DFT results

PET-OMAD-S (machine-learned potential) run on α-quartz SiO2 finished: shear modulus (Hill average) = 40.87 GPa, Young's modulus (Hill average) = 87.55 GPa, elastic constant C11 = 79.69 GPa, elastic constant C12 = 6.73 GPa, elastic constant C13 = 10.69 GPa, elastic constant C33 = 91.72 GPa [experiment: shear modulus = 44.3 GPa (295 K, Voigt-Reuss-Hill average of measured elastic constants), Young's modulus = 76 GPa (quartz, single crystal, whisker, tensile along whisker axis), C11 = 86.05 GPa (α-quartz, single crystal, 298 K), C12 = 7 GPa (α quartz, single crystal), C13 = 11.9 GPa (quartz, single crystal, 293 K), C33 = 108 GPa (quartz, single crystal, 298 K, adiabatic)]
MACE-MPA-0 (machine-learned potential) run on Th4Si3GeSe4 (C2/m) finished: shear modulus (Hill average) = 52.35 GPa, Young's modulus (Hill average) = 131.3 GPa, highest zone-centre vibration of the computed cell = 247.5 cm⁻¹, Poisson's ratio (Hill average) = 0.254, longitudinal speed of sound in a polycrystal = 4.399 km/s, transverse speed of sound in a polycrystal = 2.525 km/s